DFT results

At the DFT-LDA level, CuInSe2 (copper indium diselenide) [P-4m2] shows a cell volume per atom of 24.1 Å^3/atom. Measurements on CuInSe2 (I-42d) find a volume of 24.24 Å³/atom (diffraction).
At the DFT-LDA level, In2AlGaTe4 [Cm] shows a cell volume per atom of 29.0 Å^3/atom.
According to TPSS, Hf2WAu [P4/mmm] has a cell volume per atom of 18.6 Å^3/atom.
At the r2SCAN+SOC level, Ga4N2PAs [R3m] shows a cell volume per atom of 16.2 Å^3/atom.
At the PET-OMat-S (machine-learned potential) level, CsMgAgSe2 [Cmme] shows a cell volume per atom of 31.6 Å^3/atom.
At the HSE06 hybrid DFT level, Hg3MgZn3Se7 [P1] shows a cell volume per atom of 26.1 Å^3/atom.
According to DFT (PBEsol), Ta3Cr [P4/mmm] (+1% biaxial strain in the (100) plane) has a cell volume per atom of 16.2 Å^3/atom.
At the DFT-LDA level, NiAlGe [F-43m] (at 16 GPa) shows a cell volume per atom of 12.8 Å^3/atom.